Calculated properties

formula & symmetry & method & remark & result & expt. \\
\hline
tetragonal RbMgP & P4/nmm & G0W0@r²SCAN & - & calculated E_g,dir − E_g (G0W0, no excitonic effects) 0.07 eV & - \\
cubic PrSn & Pm-3m & DFT (PBE) & 4f moments left out & net spin moment 0.00 μB/atom & - \\
wurtzite MnSe & - & hybrid DFT (HSE06) & - & calculated band gap E_g 3.28 eV & MnSe (P63mc): band gap 3.5 eV (nanostructure, optical gap) \\
rhombohedral HgSiF6 & R-3 & r²SCAN+rVV10 & - & shear modulus μ 17 GPa; Young's modulus (Y) 45 GPa & - \\
trigonal Li2Ir & P-3m1 & DFT (r2SCAN) & - & shear modulus μ 26 GPa; Young's modulus (Y) 71 GPa & - \\
rhombohedral LiLaTi2O6 & R32 & hybrid DFT (HSE06) & - & E_form -3.15 eV per atom & - \\
Zr2Nb3Si4 & Pnma & DFT (r2SCAN) & - & net spin moment 0.00 μB/atom & - \\
cubic NiPS & P213 & DFT (PBE) & - & E_form -0.38 eV per atom & - \\